{"formula": "La2MnSiO6", "sg": "P-1", "xc": "PW91", "remark": "not the ground state; doubtful: it includes the strain energy of another functional's geometry", "E_form [eV/atom]": -2.9}
{"formula": "LiCoPO4 (lithium cobalt phosphate)", "sg": "Pnma", "case": "under uniaxial strain of +3% in the [010] direction, other dimensions fixed", "measured": "unstrained LiCoPO4 (olivine, Pnma): ordered moment = 3.35 μB (for Co)", "xc": "DFT (LDA)", "largest single-site spin moment (m_max) [Bohr magnetons]": 2.565}
{"formula": "Zn3P2 (zinc phosphide)", "sg": "Pn-3m", "measured": "Zn3P2 (P42/nmc): formation enthalpy = -173 kJ/mol (give or take 0.022, from black phosphorus, at 298 K, from electromotive forces of galvanic cells)", "xc": "PBE+D3", "E_form [eV/atom]": 0.0}
{"formula": "SiO2 (silica)", "sg": "C2/c", "measured": "SiO2 (α quartz, P3121): formation enthalpy = -911 kJ/mol (298.15 K)", "xc": "DFT-PBEsol", "E_form [eV/atom]": -2.9}
{"formula": "B5P2As2Sb", "sg": "Imm2", "xc": "GFN1-xTB (tight binding)", "mean atomic volume [Å^3/atom]": 13}
{"formula": "GaAlP2", "sg": "Cm", "case": "uniaxially strained by +2.4% along [010]", "xc": "DFT-r2SCAN", "unit cell dimension a [Å]": 14.27, "b lattice parameter [Å]": 3.946, "c-axis lattice parameter [Å]": 9.153, "calculated density [g/cm^3]": 3.192, "mean nearest-neighbor separation [Å]": 2.364, "smallest first-neighbour distance of aluminum [Å]": 2.360}
{"formula": "GaBCO", "sg": "P3m1", "case": "at 10 GPa", "xc": "DFT-PBEsol", "unit cell dimension a [Å]": 2.839, "c-axis lattice parameter [Å]": 4.894, "calculated density [g/cm^3]": 5.276, "mean nearest-neighbor separation [Å]": 1.737}
{"formula": "hexagonal boron nitride", "case": "+2.4% equibiaxial strain in (0001)", "measured": "unstrained BN (P63/mmc): a = 2.504, c = 6.66 Å; unstrained BN (hexagonal, h-BN, P63/mmc): density = 2.279 g/cm³ (X-ray density)", "xc": "rev-vdW-DF2", "unit cell dimension a [Å]": 2.570, "c-axis lattice parameter [Å]": 6.573, "calculated density [g/cm^3]": 2.192, "mean nearest-neighbor separation [Å]": 1.484, "smallest first-neighbour distance of boron [Å]": 1.484, "longest B bond length in the first coordination shell [Å]": 1.484}